DFT results

Within rVV10, NiSi2 (Fm-3m) is found to have an atomic volume of 14 A^3/atom. Experimentally, it has a volume of 13.17 Å³/atom (diffraction).
Within DFT-LDA, Na4Ag4Se2TeS (I4mm, no. 107) is found to have an atomic volume of 21 A^3/atom.
low quartz (silica) (+3% uniaxial strain along [0001]) was studied in GGA-PBE (remark: without LO-TO splitting), where its maximum zone-center phonon frequency (no LO-TO splitting) equals 1146 cm-1. In experiments on unstrained SiO2 (P3221), the highest zone-centre phonon is 1157 cm⁻¹ (1.5 K, infrared reflectivity fit).
Ta2NbCrN4 (P3m1, no. 156) was studied in GGA-PBE, where its net magnetization equals 0.2 Bohr magnetons per atom.
Within DFT-LDA, RuTaO4 (Cmmm) is found to have an E_f of -2.2 eV per atom.
NbMoS2Se2 (P3m1, no. 156) was studied in GFN1-xTB (tight binding), where its atomic volume equals 18 A^3/atom.
Within PET-OMat-S (machine-learned potential), La3Sn (Pm-3m, no. 221) is found to have an atomic volume of 32 A^3/atom. In the lab, La3Sn (Pm-3m) shows a volume of 33.65 Å³/atom (diffraction).
HfSi3C2Ge2 (P3m1, no. 156) (at 6 GPa) was studied in GGA-PBE, where its ΔV/V0 equals -4.591 %.
Sr2SnS4 (Ama2, no. 40) (+2% uniaxial strain along [100], other dimensions held) was studied in r²SCAN, where its calculated direct gap Eg,dir equals 3.032 eV.
NbW3S8 (Pmm2) (+1% biaxial strain in the (010) plane, other dimensions held) was studied in PBE+D3(BJ), where its energy relative to the unstrained structure equals 2.921 meV atom⁻¹ and its mean in-plane stress σ∥ (positive = tensile) equals 2.742 GPa.
Sn2GeSi3N8 (Pm, no. 6) was studied in GGA-PBE (remark: doubtful), where its E_f equals -0.4 eV per atom.
Within DFT-LDA, GaAlAs2 (P-4m2, no. 115) (-1.5% biaxial strain in the (001) plane) is found to have a calculated Eg of 1.0 eV.
Within MEAM (force field), Mn3CoNi4 (Cmmm, no. 65) (+1.6% biaxial strain in the (001) plane) (remark: doubtful: it relaxed to a cell whose proportions differ from the given one's by over 8%) is found to have an atomic volume of 12 A^3/atom.
HgSnSeTe (P4/mmm, no. 123) was studied in GGA-PBEsol, where its ρ equals 8.173 g/cm3, its avg. NN distance rNN equals 2.950 angstrom, its cell parameter a equals 4.173 angstrom, its unit cell dimension c equals 6.137 angstrom and its average distance from the Hg site to its 6 nearest neighbors equals 2.990 angstrom.
InTeI (P2_1/c, no. 14) was studied in rev-vdW-DF2, where its atomic volume equals 37 A^3/atom. In experiments on it, the volume is 38.96 Å³/atom (diffraction).
Within GGA-PBE, cobalt (Fm-3m, no. 225) is found to have a net magnetization of 1.7 Bohr magnetons per atom. When Co (Fm-3m) is measured, the saturation moment per atom is 1.74 μB (fcc, saturation magnetization).